First-principles data

Compound; Space group; System; Theory; Remark; ω_max(Γ) [cm-1]; measured
Cu2GaAlO4; P-3m1; -; PBEsol; without LO-TO splitting; 775; -
CdHg5Te6; P31m; -; MACE-MPA-0 (machine-learned potential); without LO-TO splitting; 129; -
ThGeTe; #139; -; PET-MAD-S 1.6 (machine-learned potential); without LO-TO splitting; 187; -
ordered Ge0.25Si0.75O2; #65; +3% biaxial strain in the (010) plane, other dimensions held; rigid-ion Morse (force field); without LO-TO splitting; 956; -
HT-clinoenstatite MgSiO3; -; +1% uniaxial strain along [100], other dimensions held; PBE; without LO-TO splitting; 1026; unstrained MgSiO3 (R-3): highest zone-centre phonon 802 cm⁻¹ (powder, 293 K, Raman spectroscopy)
cubic Ag2O; -; -; r2SCAN; without LO-TO splitting; 551; highest zone-centre phonon 540 cm⁻¹ (powder, 300 K, far-infrared absorption)
ordered Ga0.5Al0.5P0.5As0.5; #156; -0.5% biaxial strain in the (0001) plane; PBEsol; without LO-TO splitting; 429; -
CoBrCl; -; 2D sheet; MACE-MPA-0 (machine-learned potential); without LO-TO splitting; 197; -
wurtzite AlP; #186; -; PBEsol+D3(BJ); without LO-TO splitting; 446; -
hcp Re; -; +1.5% biaxial strain in the (0001) plane; PBEsol; without LO-TO splitting; 108; -
WMoS2Se2; -; sheet, +1.6% uniaxial strain along a shortest lattice vector; PBE; without LO-TO splitting; 397; -
ordered InAs0.5Sb0.5; #156; at 4.5 GPa; AM05; without LO-TO splitting; 223; -
rock-salt CaSe; #225; -; PBEsol; without LO-TO splitting; 182; highest zone-centre phonon 168 cm⁻¹ (single crystal, infrared reflection)
InGaN2; R-3m; at 4 GPa; optB88-vdW; without LO-TO splitting; 549; -
ε-FeSi; -; -; SevenNet-l3i5 (machine-learned potential); without LO-TO splitting; 385; highest zone-centre phonon 454 cm⁻¹ (cubic B20, single crystal, 4 K, far-infrared reflectivity)
ZrNiSi2; #123; -; MACE-MPA-0 (machine-learned potential); without LO-TO splitting; 309; -
w-BN; P63mc; +0.75% biaxial strain in the (0001) plane; GFN1-xTB (tight binding); without LO-TO splitting; 1026; unstrained BN (hexagonal, AA' stacking, P63/mmc): highest zone-centre phonon 1366 cm⁻¹ (Raman spectroscopy)
Zr3GeO8; #38; -; MACE-MPA-0+D3(BJ) (machine-learned potential); without LO-TO splitting; 747; -
NbMoS3Se; #156; -; GFN1-xTB (tight binding); without LO-TO splitting; 365; -
rock-salt InN; Fm-3m; -; vdW-DF-C09; without LO-TO splitting; 281; InN (F-43m): highest zone-centre phonon 457 cm⁻¹ (film, Raman scattering)
ordered Al0.75Ga0.25N; #221; at 8 GPa; PET-OMat-S (machine-learned potential); without LO-TO splitting; 689; -
TiSiO4; F-43m; -; PBEsol; without LO-TO splitting; 1073; -
ordered AlAs0.5Sb0.5; #160; +3% uniaxial strain along [11-20]; LDA; without LO-TO splitting; 361; -
cubic PbTiO3; Pm-3m; on the lattice of BaTiO3; PET-OMat-S (machine-learned potential); without LO-TO splitting; 426; unstrained PbTiO3 (tetragonal perovskite, P4mm): highest zone-centre phonon 626.8 cm⁻¹ (ceramic, 300 K, unpolarised Raman)
HfSnO4; #65; -; PBEsol; without LO-TO splitting; 762; -
Y2RhZn; #123; +3% biaxial strain in the (001) plane; PBE; without LO-TO splitting; 186; -
ordered Mg0.75Zn0.25O; #221; at 10 GPa; PBEsol; without LO-TO splitting; 557; -
ThZn2; #191; +3.6% shear strain between [1-100] and [11-20]; r2SCAN; without LO-TO splitting; 202; -
cubic BaZrO3; #221; +2.4% uniaxial strain along [111]; revPBE; without LO-TO splitting; 468; unstrained BaZrO3 (cubic perovskite, Pm-3m): highest zone-centre phonon 520 cm⁻¹ (ceramic, IR spectroscopy)
ordered PdGe0.25Si0.75; #146; -; PET-OMat-S (machine-learned potential); without LO-TO splitting; 256; -
SnSSe; #186; +1.5% biaxial strain in the (0001) plane, other dimensions held; PBE+D3; without LO-TO splitting; 303; -
NiSe; #131; -; PET-OMat-S (machine-learned potential); without LO-TO splitting; 304; -